First-principles data

Cu4 Pt1 (R-3m, #166) (+0.5% biaxial strain parallel to (0001)) was studied in SevenNet-l3i5 (machine-learned potential), where its ΔE vs. the undeformed cell equals 0.645 meV atom⁻¹ and its direction-averaged in-plane stress σip (positive for tension) equals 1.583 GPa.

MgZnO2 (R3m) (+2.4% biaxial strain in the (0001) plane, other dimensions held) was studied in LDA, where its ΔE vs. the undeformed cell equals 13.54 meV atom⁻¹ and its direction-averaged in-plane stress σip (positive for tension) equals 7.439 GPa.

Within PBE, As1 Ba2 O6 V1 (Amm2, #38) (remark: doubtful: it includes the strain energy of another functional's geometry) is found to have a formation enthalpy of -2.36 eV/atom.

Al1 Fe2 Nb1 (Fm-3m, #225) (same cell size and shape as VFe2Al) was studied in PBE, where its polycrystalline Poisson's ratio ν (Hill average) equals 0.282, its longitudinal sound velocity vl (polycrystalline) equals 8.146 km s⁻¹, its transverse elastic wave velocity in the polycrystal equals 4.492 km s⁻¹ and its Debye temperature from elastic wave velocities equals 658.7 K.

Al1 Cd1 Ga3 Mg1 S8 (R3m, #160) was studied in MACE-MPA-0 (machine-learned potential), where its formation enthalpy equals -0.78 eV/atom.

Within PBEsol, Hf4ZnPbC2 (P-6m2) is found to have a N(E) within ~0.2 eV of EF of 0.396 states/eV per atom.

Al1 O3 Sc1 (C2/m, #12) was studied in MACE-MPA-0 (machine-learned potential), where its cell volume per atom equals 11.6 Å3/atom. Measurements on Al1 O3 Sc1 (Pnma) find a volume of 9.30 Å³/atom (diffraction).

Within r2SCAN, Cd3HgTe4 (R3m) is found to have a hole effective mass (harmonic mean over directions) of 0.127 m0.

A 2D form of Ge1 Sb2 Se1 Te3 (biaxially strained in plane by +1%) was studied in PBE+D2 (remark: doubtful), where its ionization potential equals 4.64 eV.

NiAgAl3 (P3m1) (+1.2% biaxial strain in the (0001) plane) was studied in PET-OMAD-S (machine-learned potential), where its cell volume per atom equals 15.6 Å3/atom.

InGaN2 (R3m) was studied in TPSS (remark: doubtful: the gap is so narrow that the bands may be crossed or inverted), where its calculated Eg^dir equals 0.033 eV. Experiment gives In0.5Ga0.5N (alloy, wurtzite, P63mc) a band gap of 1.75 eV (film, 295 K, optical absorption).

Within PBE, B2 TiRu is found to have an elastic stiffness constant C44 of 89.78 GPa, a polycrystalline Poisson's ratio ν (Hill average) of 0.281, a longitudinal sound velocity vl (polycrystalline) of 6.597 km s⁻¹, a transverse elastic wave velocity in the polycrystal of 3.638 km s⁻¹ and a Debye temperature from elastic wave velocities of 492.8 K.

3R-MoS2 (R3m, #160) (+3.6% [11-20] uniaxial strain, lateral dimensions fixed) was studied in HSE06@PBE, where its calculated E_gap equals 1.14 eV.

Within PBEsol, trigonal kalsilite (KAlSiO4) (remark: without LO-TO splitting) is found to have a highest-frequency Γ mode without LO–TO splitting of 1101 cm-1.

A sheet of Ga4TeSeS2 (+2% biaxial strain in its plane) was studied in PBEsol+D3(BJ), where its hole effective mass (harmonic mean over directions) equals 0.202 m0, its ΔE vs. the undeformed cell equals 6.216 meV atom⁻¹ and its average in-plane stress (tensile positive) equals 1.758 N/m.

Within PBEsol, WNb3 (P2/m) is found to have a transverse elastic wave velocity in the polycrystal of 1.986 km s⁻¹ and a Debye temperature from elastic wave velocities of 260.9 K.